Simulation summary

| Formula | Space group | Case | Method | Remark | Calculated band gap [eV] | experiment |
|---|---|---|---|---|---|---|
| HoScO₂Br₂ | P2/c | - | DFT-HSE06 | 4f levels left out | 4.56 | - |
| delafossite silver aluminate | R3̄m | - | DFT-HSE06 | - | 2.83 | band gap = 3.2 eV (3-layer polytype, powder, diffuse reflectance) |
| thallium tetrathiophosphate | P2₁ | non-spin-polarized | r2SCAN+rVV10 | - | 2.13 | Tl3PS4 (Pnma): band gap = 2.0 eV (from S K emission and absorption edges, error 0.2 eV, X-ray emission and absorption) |
| CsRb₂As | Pmmn | - | DFT-r2SCAN | - | 1.13 | - |
| ZrCu₄In | F4̄3m | - | DFT-PBE | - | 0.00 | - |
| ordered Mg₀.₅Cd₀.₅Se | Pmc2₁ | - | DFT-HSE06 | - | 2.57 | - |
| sodium zinc antimonide | P6₃/mmc | - | HSEsol | - | 1.49 | - |
| CsAg3O2 | P-3m1 | - | DFT-HSE06 | - | 2.57 | - |
| MgSnSe₃ | P4₂/mnm | - | DFT-HSE06 | - | 1.82 | - |
| La3ScSe6 | R-3c | - | DFT-HSE06 | - | 1.84 | - |
| Fe₃CrO₆ | P1̄ | - | r2SCAN+U | - | 1.85 | - |
| Lu₃TaO₄N₂ | P1 | - | DFT-HSE06 | - | 4.66 | - |
| Tm₆In₂B | Fm3̄m | - | DFT-PBEsol | 4f levels left out | 0.00 | - |
| SrMg₅Bi₄ | P3̄m1 | - | DFT-HSE06 | - | 0.59 | - |
| SnBr₃ | R3̄ | - | DFT-HSE06 | - | 1.80 | - |
| BiHfTaS₆ | R3 | - | DFT-r2SCAN | - | 1.69 | - |
| α-potassium alanate | - | - | DD-r2SCANH | - | 8.18 | - |
| HfSn₂O₆ | P4₂/mnm | - | DFT-HSE06 | - | 4.15 | - |
| CsNaS | P4/nmm | - | DFT-HSE06 | - | 3.47 | - |
| Cu4TiS4 | I-42m | - | HSE06 with spin-orbit coupling | - | 2.46 | - |
| magnesium hexafluorotitanate | R3̄ | - | DFT-HSE06 | - | 7.05 | - |
| zinc tin nitride | Pmc2₁ | - | DFT-HSE06 | - | 1.35 | - |
| KAgCuF₄ | I4̄m2 | - | r2SCAN+rVV10 | - | 1.57 | - |
| Ba₂ZrTiO₆ | Fm3̄m | - | DFT-r2SCAN | - | 2.81 | Ba2ZrTiO6 (alloy, Pm-3m): band gap = 3.3 eV (diffuse reflectance) |